First-principles data

Task: estimate the r²SCAN+rVV10 result for the (11-1) surface of La2AlGe2 in C2/c.
Answer: workfunction 3.08 eV

Q: What does DFT-r2SCAN give for the (311̄) surface plane of Mg₆Ag₃Cd in P2₁/m?
A: The workfunction is 4.00 eV.

Task: estimate the DFT-r2SCAN result for the (010) surface plane of RuIr₂ in Immm.
Answer: workfunction 4.83 eV

Task: estimate the r²SCAN+rVV10 result for the (110) surface plane of Heusler Co₂TaGa.
Answer: workfunction 4.68 eV

Q: What does DFT-r2SCAN give for the (211) surface plane of antiperovskite La₃AlN?
A: The workfunction is 2.52 eV.

Q: What does r²SCAN+rVV10 give for the (110) surface plane of Sc₃PbN in Pm3̄m?
A: The workfunction is 2.98 eV.

Task: estimate the DFT-PBEsol result for the (221) surface plane of MgHfIr₂ in Fm3̄m.
Answer: workfunction 4.22 eV

Q: What does r²SCAN+rVV10 give for the (211) surface of NbSi in Pnma?
A: The workfunction is 4.25 eV.

Q: What does DFT-r2SCAN give for the (011̄2) surface plane of Zr₂Ti₃Os in R3̄m?
A: The workfunction is 3.53 eV.

Q: What does r²SCAN+rVV10 give for the (100) surface of La3Nd2Sn4 in P21/c?
A: The workfunction is 4.32 eV.

Q: What does DFT-r2SCAN give for the (001) surface plane of CsCu₄Se₃ in P4/mmm?
A: The workfunction is 1.36 eV.

Q: What does DFT-r2SCAN give for the (211) surface of TiIr in P4/mmm?
A: The workfunction is 4.02 eV.

Task: estimate the DFT-r2SCAN result for the (10-11) surface of MgRhBi2 in P-3m1.
Answer: workfunction 4.01 eV

Task: estimate the DFT-r2SCAN result for the (010) surface of MnP-type IrSi in Pnma.
Answer: workfunction 4.93 eV
As measured, IrSi (Pnma) has a work function of 5.08 eV (photoemission in UHV).

Task: estimate the r²SCAN+rVV10 result for the (010) surface of Hf2ZrO in Cc.
Answer: workfunction 3.76 eV

Task: estimate the DFT-r2SCAN result for the (041) surface of La3Pt2Zn3 in Cmcm.
Answer: workfunction 3.07 eV

Q: What does DFT-r2SCAN give for the (20-21) surface of Mn6Si2B in P-62m?
A: The workfunction is 4.13 eV.

Task: estimate the DFT-r2SCAN result for the (210) surface plane of Nb₆PtCu in Pm3̄.
Answer: workfunction 4.02 eV

Q: What does DFT-r2SCAN give for the (101̄) surface plane of MgIrO₄ in P2₁/c?
A: The workfunction is 6.26 eV.

Q: What does DFT-r2SCAN give for the (011̄5) surface plane of PrMg₂Ni₈Pd in R3̄m?
A: The workfunction is 3.73 eV.

Q: What does DFT-r2SCAN give for the (01-12) surface of Ti11B24As in R-3m?
A: The workfunction is 4.23 eV.

Task: estimate the DFT-PBEsol result for the (170) surface of V6Si5 in Ibam.
Answer: workfunction 4.44 eV

Q: What does DFT-r2SCAN give for the (110) surface plane of Sr₂NiGe₃ in Fmmm (treated as non-magnetic)?
A: The workfunction is 3.40 eV.

Task: estimate the DFT-r2SCAN result for the (310) surface plane of tetragonal Mo₂B.
Answer: workfunction 4.45 eV